Computed values

vdW-DF2 predicts that sodium (Na) (Im-3m) (+0.5% biaxial strain parallel to (110)) has a mean atomic volume of 36 Å³/atom. Experiment gives unstrained Na (Im-3m) a volume of 39.49 Å³/atom (293 K, diffraction). PBEsol predicts that 3C-silicon carbide ((001) in-plane biaxial strain of -3.6%, no out-of-plane cell relaxation) has a calculated Eg of 1.0 eV. Measurements on unstrained SiC (3C, F-43m) find a band gap of 2.39 eV (298 K). PBEsol predicts that Zr2NbCN2 (I4mm) has an E_form of -1.4 eV per atom. PET-OMat-S (machine-learned potential) predicts that NbW (Pm-3m) has an E_form of 0.0 eV per atom. PBEsol predicts that Nb2Mo3 (R-3m) has a mean atomic volume of 16 Å³/atom. revPBE gives Ba4Te3S (Pm-3m) a mean atomic volume of 43 Å³/atom. PET-OMat-S (machine-learned potential) predicts that half-Heusler hafnium nickel tin has a mean atomic volume of 19 Å³/atom. Experiment gives HfNiSn (F-43m) a volume of 18.77 Å³/atom (diffraction). PBEsol gives Li2PdO2 (Immm) (uniaxial strain ∥ [010]: -1.5%) a cell parameter a of 3.001 angstrom, a b-axis length of 3.709 angstrom, a lattice parameter c of 9.148 angstrom, a calculated density of 4.968 g cm⁻³, a ⟨dNN⟩ of 1.931 angstrom and a shortest O–neighbor distance in the first coordination shell of 1.904 angstrom. In experiments on Li2PdO2 (Immm), a = 2.975, b = 3.74, c = 9.354 Å (diffraction, on the paper's own axes). In experiments on unstrained Li2PdO2 (Li2CuO2 type, Immm), the density is 4.85 g/cm³ (single crystal, X-ray density, single-crystal X-ray diffraction).